Calculated properties

Task: estimate the PBEsol result for rhombohedral ScMg3AlO6 (No. 160).
Answer: bulk modulus 150 GPa

Q: What does LDA give for trigonal BaMgCu2V2O8 (No. 147)?
A: The calculated band gap is 1.91 eV.

Q: What does LDA give for cubic Na3LuO3 (No. 221)?
A: The calculated smallest direct gap is 1.469 eV.

Task: estimate the vdW-DF-cx result for monoclinic La3Y3Bi3Te2Se (No. 8).
Answer: volume 31.0 Å³ per atom

Q: What does PET-OMat-S (machine-learned potential) give for tetragonal Ca5Cd (No. 123)?
A: The highest zone-centre vibration of the computed cell is 162.4 cm⁻¹.

Q: What does HSE06 give for tetragonal lithium aluminum selenide (No. 122)?
A: The calculated smallest direct gap is 3.967 eV.
In the lab, LiAlSe2 (Pna21) shows a band gap of 3.6 eV (powder, optical band gap).

Q: What does PET-OMat-S+D3(BJ) (machine-learned potential) give for cubic ZrRhP (No. 216)?
A: The shear modulus (Hill average) is 60.13 GPa, the Young's modulus (Hill average) is 161.3 GPa, the elastic constant C11 is 227.2 GPa, the elastic constant C12 is 140.8 GPa, the elastic constant C44 is 75.05 GPa and the Poisson's ratio (Hill average) is 0.342.

Task: estimate the r2SCAN+D3(BJ) result for 1T-HfSe2 (P-3m1).
Answer: volume 25.1 Å³ per atom

Q: What does PBEsol give for tetragonal Rb3AgBr2 (No. 139)?
A: The elastic Debye temperature is 120.9 K.

Q: What does HSE06 give for cubic Rh2ZnAl (No. 225) (ε_[001] = -1%, uniaxial)?
A: The calculated band gap is 0.00 eV.

Q: What does PBEsol give for tetragonal LaRh2SiAs (No. 107)?
A: The resistivity times mean free path, ρλ (in the basal plane) is 17.59 10⁻¹⁶ Ω m², the resistivity times mean free path, ρλ (along c) is 12.09 10⁻¹⁶ Ω m², the Poisson's ratio (Hill average) is 0.266, the longitudinal speed of sound in a polycrystal is 5.404 km/s, the transverse speed of sound in a polycrystal is 3.051 km/s and the elastic Debye temperature is 389.4 K.

Q: What does LDA give for orthorhombic germyl chloride (No. 36) (6 GPa)?
A: The volume is 11.2 Å³ per atom.